Calculated properties

## cubic MgSO4 in F-43m, cubic
r2SCAN results
average volume per atom: 19.8 Å3/atom
experimental value: MgSO4 (Pnma): volume = 11.35 Å³/atom (293 K, diffraction)

## monoclinic CrCu2Br6 in C2/c, monoclinic
r2SCAN+U+rVV10 results
average volume per atom: 25.8 Å3/atom